Within PET-MAD-S 1.6 (machine-learned potential), AlCuRu (F-43m) (+3% biaxial strain parallel to (111)) is found to have an atomic volume of 15.1 Å³ per atom. Co6TiZnC2 (P4/mmm) was studied in r2SCAN meta-GGA, where its atomic volume equals 10.2 Å³ per atom. cubic CdSe (F-43m) (at 2 GPa) was studied in DFT (PBE), where its atomic volume equals 28.4 Å³ per atom. Measurements on CdSe (P63mc) at ambient pressure find a volume of 28.05 Å³/atom (diffraction). GeTiO4 (P21) was studied in DFT (PBEsol), where its atomic volume equals 18.6 Å³ per atom.